DFT results

Crystal, Symmetry, Case, Theory, Remark, Result, experimental value
Mn2SeTe, P2/m, +1.5% uniaxial strain along [001], rSCAN, -, largest local magnetic moment (spin contribution) 4.279 Bohr magnetons, -
orthorhombic MnFePtPd, Pmmm, -, r2SCAN+rVV10, -, largest local magnetic moment (spin contribution) 3.873 Bohr magnetons, -
orthorhombic Y4AgNiO8, Cmmm, -, PBE+U, -, largest local magnetic moment (spin contribution) 1.580 Bohr magnetons, -
cubic Ag2CoAl, Fm-3m, -, DFT (PBEsol), -, largest local magnetic moment (spin contribution) 1.397 Bohr magnetons, -
monoclinic Na4RuIrO6, C2, "ε_[100] = +0.5%, uniaxial", DFT (PBEsol), -, "largest local magnetic moment (spin contribution) 1.498 Bohr magnetons; E_strain 0.108 meV per atom; uniaxial stress (+ tensile, − compressive) 0.795 GPa", -
orthorhombic CuFeCl4, Cmmm, -, DFT (PBEsol), doubtful, largest local magnetic moment (spin contribution) 3.595 Bohr magnetons, -
cubic V4Ni2B, Fd-3m, -, DFT (PBE), -, largest local magnetic moment (spin contribution) 0.170 Bohr magnetons, -
rhombohedral SrNi2Bi2O8, R-3, -, r2SCAN meta-GGA, -, largest local magnetic moment (spin contribution) 1.620 Bohr magnetons, -
spinel MnCr2S4, -, -, PW91, not the ground state, largest local magnetic moment (spin contribution) 4.340 Bohr magnetons, "ordered moment = 4.7 μB (for Mn, at 4.2 K, by neutron diffraction)"
RbCsCuBr4, I-4m2, -, r2SCAN meta-GGA, -, largest local magnetic moment (spin contribution) 0.480 Bohr magnetons, -
monoclinic LiCo3O6, C2/m, under biaxial strain of +2% in the (001) plane, DFT (PBE), -, largest local magnetic moment (spin contribution) 0.537 Bohr magnetons, -
MnI2, -, two-dimensional crystal, PBE+D2, not the ground state, largest local magnetic moment (spin contribution) 4.152 Bohr magnetons, -
corundum V2O3, R-3c, shear strain of +1.5% between the [11-20] and [1-100] directions, DFT (PBEsol), -, largest local magnetic moment (spin contribution) 1.018 Bohr magnetons; E_strain 0.665 meV per atom; stress in shear 1.511 GPa, unstrained V2O3 (R-3c): ordered moment = 1.2 μB (for V)
rhombohedral SrNi2HfO6, R-3c, -, PBE+U, -, largest local magnetic moment (spin contribution) 1.450 Bohr magnetons, -
orthorhombic NiCrO4, Cmcm, "+1% uniaxial deformation along [100], cell otherwise fixed", r2SCAN meta-GGA, -, "largest local magnetic moment (spin contribution) 1.590 Bohr magnetons; E_strain 0.702 meV per atom; uniaxial stress (+ tensile, − compressive) 2.400 GPa", -
trigonal Gd2O2S, P-3m1, lattice parameters set to Lu2O2S values, LAK, -, largest local magnetic moment (spin contribution) 6.696 Bohr magnetons, "unstrained Gd2O2S (P-3m1): ordered moment = 6.78 μB (powder, for Gd, 1.8 K, magnetisation plateau above 12 T)"
rhombohedral CaB2MnO6, R-3, -, PBE+U, -, largest local magnetic moment (spin contribution) 3.180 Bohr magnetons, -
orthorhombic LiFePO4, Fdd2, ferromagnetically ordered, HSEsol, -, largest local magnetic moment (spin contribution) 3.701 Bohr magnetons, "LiFePO4 (olivine, orthorhombic, Pnma): ordered moment = 4.09 μB (for Fe, quoted from earlier work)"
HfNiSb, Pnma, -, DFT (PBE), -, largest local magnetic moment (spin contribution) 0.000 Bohr magnetons, -
rhombohedral Ca3RhFeO6, R-3c, -, PBE+U, -, largest local magnetic moment (spin contribution) 4.190 Bohr magnetons, -
tetragonal Sr2ZrMnO6, P4/mmm, -, r2SCAN meta-GGA, not the ground state, largest local magnetic moment (spin contribution) 2.511 Bohr magnetons, -
Sc2FeNiO6, P21/c, -, r2SCAN meta-GGA, -, largest local magnetic moment (spin contribution) 3.950 Bohr magnetons, -
MgCrVO5, C2/c, -, PBE+U, -, largest local magnetic moment (spin contribution) 2.000 Bohr magnetons, -
orthorhombic Zr2WVO8, Cmmm, under biaxial strain of -0.5% in the (001) plane, HSE06 hybrid DFT, -, largest local magnetic moment (spin contribution) 2.403 Bohr magnetons, -
CoBr2, -, "two-dimensional crystal, -1.5% in-plane biaxial strain", MS2, -, "largest local magnetic moment (spin contribution) 2.505 Bohr magnetons; E_strain 3.644 meV per atom; average in-plane stress σ2D (+ tensile, − compressive) -0.883 N/m", -
monoclinic Na2CoNiO4, Pc, -, r2SCAN meta-GGA, -, largest local magnetic moment (spin contribution) 3.120 Bohr magnetons, -
cubic GdLaPd4, F-43m, under biaxial strain of +2% in the (001) plane, DFT (PBEsol), -, largest local magnetic moment (spin contribution) 6.764 Bohr magnetons; E_strain 5.461 meV per atom; mean in-plane stress σ∥ (positive = tensile) 2.252 GPa, -
rhombohedral CeO, R3m, -, PBE+D3(BJ), not the ground state, largest local magnetic moment (spin contribution) 0.734 Bohr magnetons, -
monoclinic VBrCl, Cm, "ε_[100] = -1%, uniaxial", PBE+D3(BJ), -, "largest local magnetic moment (spin contribution) 2.312 Bohr magnetons; E_strain 0.366 meV per atom; uniaxial stress (+ tensile, − compressive) -0.530 GPa", -
hexagonal Y3TiO6, P-62m, -, HSE06 hybrid DFT, -, largest local magnetic moment (spin contribution) 0.757 Bohr magnetons, -
monoclinic Li4Nb3V5O16, Cm, -, r2SCAN meta-GGA, -, largest local magnetic moment (spin contribution) 2.250 Bohr magnetons, -
tetragonal Ba2Mn2Sb3Bi, I4mm, under biaxial strain of -1.5% in the (001) plane, DFT (PBE), -, largest local magnetic moment (spin contribution) 3.787 Bohr magnetons; E_strain 3.415 meV per atom; mean in-plane stress σ∥ (positive = tensile) -1.168 GPa, -